First-principles data

Q: What does LDA give for ScTiCu2 (space group P4/mmm) (biaxial ε∥ = -2.4%, (001) plane)?
A: The net magnetic moment μ is 0.09 μ_B/atom.

As measured, LaTiO3 (phase not stated) has a saturation moment per atom of 0.0014 μB (polycrystal, 4.2 K, weak ferromagnet, approximate value).
Q: What does HSEsol give for LaTiO3 (space group P3m1)?
A: The net magnetic moment μ is 0.20 μ_B/atom.

Task: estimate the SCAN result for WMoCo2 (space group Cmmm) (same cell size and shape as TaMoCo2).
Answer: net magnetic moment μ 0.32 μ_B/atom

When unstrained Mn3SnC (cubic antiperovskite, Pm-3m) is measured, the saturation moment per atom is 0.234 μB (powder, 5 K, SQUID magnetization).
Task: estimate the LAK result for Mn3SnC (space group Pm-3m) (-1% biaxial strain in the (001) plane).
Answer: net magnetic moment μ 1.73 μ_B/atom